## Sc2Se2Te (space group R3m), -1% biaxial strain in the (0001) plane
PBE+D3(BJ) results
volume: 24 Å³ per atom

## rhombohedral As$_4$In$_5$P (space group #160)
GFN1-xTB (tight binding) results
volume: 28 Å³ per atom

## CoPtGeSi (space group Pm)
PET-OMat-S (machine-learned potential) results
volume: 14 Å³ per atom

## trigonal B$_3$GaN$_2$P$_2$ (space group #156)
PBE+D3(BJ) results
volume: 12 Å³ per atom

## Zn2Mn3O8 (space group C2/m)
DFT-PBEsol results
volume: 10 Å³ per atom

## rhombohedral Co$_3$LiMg$_2$O$_8$ (space group #160)
SevenNet-0 (machine-learned potential) results
volume: 10 Å³ per atom

## cubic perovskite CaHfO3 (space group Pm-3m), at 6 GPa
DFT-PBE results
volume: 14 Å³ per atom

## rutile F$_2$Mg
PBE+D3(BJ) results
volume: 11 Å³ per atom
expt.: volume 10.87 Å³/atom (diffraction)

## β-tin Ge (space group #141)
DFT-PBE results
volume: 19 Å³ per atom
expt.: Ge (Fd-3m): volume 22.64 Å³/atom (298 K, diffraction)

## hexagonal Al$_2$Co$_3$Ir$_3$ (space group #187)
vdW-DF2 results
remark: doubtful
volume: 14 Å³ per atom

## trigonal Al$_4$BGaN$_6$ (space group #156)
DFT-PBEsol results
volume: 10 Å³ per atom

## rhombohedral BiO$_3$Ru (space group #161), -0.8% (0001) biaxial strain
MACE-MPA-0 (machine-learned potential) results
volume: 13 Å³ per atom

## rhombohedral Al$_2$InN$_5$Sc$_2$ (space group #166)
LAK results
volume: 11 Å³ per atom

## Zr4Ti3N7 (space group C2/m), -2% biaxial strain in the (001) plane
DFT-PBEsol results
volume: 11 Å³ per atom

## Zn3S2Se (space group P3m1), +3.6% biaxial strain in the (0001) plane
DFT-PBEsol results
volume: 21 Å³ per atom

## tetragonal PdTiZn$_2$ (space group #123), -0.8% (100) biaxial strain
MACE-MPA-0 (machine-learned potential) results
volume: 15 Å³ per atom

## rocksalt MoN
DFT-r2SCAN results
volume: 10 Å³ per atom
expt.: MoN (P63mc): volume 10.01 Å³/atom (diffraction)

## rhombohedral C$_6$Cr$_3$Pr$_4$ (space group #166)
DFT-PBE results
volume: 15 Å³ per atom

## paraelectric LiNbO3 (space group R-3c), at 3 GPa
PET-OMAD-S (machine-learned potential) results
volume: 10 Å³ per atom
expt.: LiNbO3 (R-3c) at ambient pressure: volume 10.29 Å³/atom (diffraction)

## HfTi3O8 (space group C2/m)
PET-OMat-S (machine-learned potential) results
volume: 11 Å³ per atom

## monoclinic AlInN$_6$Sc$_2$Y$_2$ (space group #10)
DFT-PBEsol results
volume: 12 Å³ per atom

## tetragonal EuO$_2$STi (space group #123)
MACE-MPA-0 (machine-learned potential) results
volume: 15 Å³ per atom

## orthorhombic Hf$_4$SnZr$_3$ (space group #25), -1.5% axial strain in the [010] direction
DFT-PBE results
volume: 23 Å³ per atom

## trigonal AlLaO$_6$Sc$_2$ (space group #164)
DFT-PBE results
volume: 13 Å³ per atom